Nd7S6Cl9 (P2/c): theory against experiment

Volume. Calculations give 25.45 Å³/atom with r2SCAN+rVV10. Measurements give 25.11 Å³/atom (diffraction).